## AlB3N2As2 [Cm]
DFT-PBEsol results
atomic volume: 10.9 Å^3/atom

## ordered CrSe$_{0.5}$Te$_{0.5}$ [Amm2], -1.5% biaxial strain in the (100) plane
MACE-MPA-0 (machine-learned potential) results
strain-induced change in total energy: 2.951 meV/atom
half-trace of the in-plane stress tensor (compression negative): -1.456 GPa

## YScInN$_{3}$ (yttrium scandium indium nitride) [P3m1]
DFT-PBEsol results
formation energy per atom: -1.23 eV/atom

## ordered In$_{0.5}$Ga$_{0.5}$S$_{0.75}$Se$_{0.25}$ [P3m1], +0.5% biaxial strain in the (0001) plane
HSE06@PBE results
computed bandgap: 1.49 eV

## alpha-quartz silica
GW (G₀W₀@PBE) results
computed minimum direct band gap: 9.186 eV
experimental value: SiO2 (P42/mnm): optical gap = 8.75 eV (single crystal, 290 K, optical absorption threshold)

## AgInI2, sheet, -0.8% uniaxial strain along a shortest lattice vector
DFT-PBE results
VBM depth below vacuum: 5.56 eV

## FePdAgIn intermetallic [F$\bar{4}$3m]
DFT-PBEsol results
largest atomic spin magnetic moment: 3.017 μ_B

## Ta2Ru2PtCo3 [C2/m]
DFT-PBEsol results
atomic volume: 13.2 Å^3/atom

## ordered Ta$_{0.5}$Nb$_{0.5}$N [P2/m], at 12 GPa
DFT (LDA) results
mean density of states in a window of roughly ±0.4 eV centred on E$_{F}$: 0.404 states/eV per atom

## lithium arsenide [P6/mmm]
DFT-PBE results
remark: doubtful
static dielectric constant κ: 8.2

## TaNb$_{2}$N$_{3}$ (tantalum niobium nitride) [Cm], -2.4% biaxial strain in the (001) plane
DFT-r2SCAN results
atomic volume: 10.5 Å^3/atom

## Fe7Co5Ni2 [P2/m]
EAM (force field) results
B$_{0}$: 170 GPa

## NbWTe4, two-dimensional crystal
rev-vdW-DF2 results
formation energy per atom: -0.14 eV/atom

## ordered Sn$_{0.125}$Si$_{0.375}$Ge$_{0.5}$ [P$\bar{4}$m2]
GFN1-xTB (tight binding) results
remark: doubtful: the gap is so narrow that the bands may be inverted
electron effective mass: 0.28 m0

## Mo$_{2}$Co$_{3}$Si Laves phase
DFT-PBE results
magnetic moment: 0.00 μ_B/atom

## VTiSi2 [Cmmm]
LDA (VWN) results
mean density of states in a window of roughly ±0.2 eV centred on E$_{F}$: 0.658 states/eV per atom

## ordered Sn$_{0.25}$Si$_{0.75}$O$_{2}$ [Immm]
DFT-PBEsol results
remark: doubtful: it includes the strain energy of another functional's geometry
formation energy per atom: -2.37 eV/atom

## AlBNP [P3m1]
r²SCAN+D3(BJ)-ATM results
B$_{0}$: 179 GPa

## ZrTaNb2N4 [P3m1], -2.4% biaxial strain in the (0001) plane
DFT-r2SCAN results
(0001) out-of-plane strain: 1.171 %

## CrNiSe2 [P-3m1]
WC results
magnetic moment: 0.56 μ_B/atom

## trigonal magnesium bismuthide
PBE+D3 results
remark: without LO-TO splitting
maximum zone-center phonon frequency (no LO-TO splitting): 238 cm⁻¹

## ZnPbS2 [R-3m]
WC results
remark: without LO-TO splitting
maximum zone-center phonon frequency (no LO-TO splitting): 279 cm⁻¹

## spinel CuRh$_{2}$Se$_{4}$, +0.8% biaxial strain in the (001) plane
MACE-MPA-0 (machine-learned potential) results
atomic volume: 20.4 Å^3/atom

## In$_{2}$AlSb$_{2}$As [P3m1]
DFT-PBEsol results
lowest Γ-point phonon frequency excluding acoustic modes (imaginary reported as negative): 31.82 cm⁻¹

## SnSi$_{2}$Ge$_{3}$ [Cc], +1.5% biaxial strain in the (001) plane, other dimensions held
DFT-r2SCAN results
average nearest-neighbor distance: 2.456 Å
minimum first-shell coordination distance d$_{min}$ of Sn: 2.614 Å
longest Sn–neighbour distance in the first coordination sphere: 2.661 Å

## TiPtTe$_{4}$ (titanium platinum telluride) [P2/m]
vdW-DF-C09 results
magnetic moment: 0.00 μ_B/atom

## magnesium silicon nitride [R$\bar{3}$m]
DFT-r2SCAN results
remark: doubtful: it includes the strain energy of another functional's geometry
formation energy per atom: -1.08 eV/atom

## CoNi3Ge2Si2 [Pm], +1.5% uniaxial strain along [001]
WC results
mean density of states in a window of roughly ±0.2 eV centred on E$_{F}$: 0.310 states/eV per atom

## FeCo$_{2}$Pt intermetallic [P2/m], +2.25% shear strain between [010] and [100]
DFT-PBEsol results
average nearest-neighbor distance: 2.538 Å
minimum first-shell coordination distance d$_{min}$ of Co: 2.538 Å
longest Co–neighbour distance in the first coordination sphere: 2.611 Å

## TaN [P63/mmc]
PET-OMAD-S (machine-learned potential) results
Voigt–Reuss–Hill shear modulus: 196.8 GPa
polycrystalline Young's modulus (Hill): 488.8 GPa
elastic tensor component C$_{11}$: 524.7 GPa
elastic tensor component C$_{12}$: 202.6 GPa
elastic tensor component C$_{13}$: 175.0 GPa
elastic tensor component C$_{33}$: 701.2 GPa
experimental value: TaN (hexagonal): Young's modulus = 590 GPa

## CsMnSb (cesium manganese antimonide) [P4/nmm]
DFT-PBEsol results
Voigt–Reuss–Hill shear modulus: 12.75 GPa
polycrystalline Young's modulus (Hill): 30.53 GPa
largest atomic spin magnetic moment: 3.808 μ_B
longitudinal sound velocity v$_{l}$ (polycrystalline): 2.493 km s⁻¹
transverse sound velocity v$_{t}$ of the polycrystalline aggregate: 1.532 km s⁻¹
experimental value: ordered moment = 4.31 μB (powder, for Mn, 10 K, neutron diffraction)

## Dy$_{2}$Fe$_{12}$Al$_{5}$ intermetallic [R3m]
DFT-PBE results
formation energy per atom: -0.21 eV/atom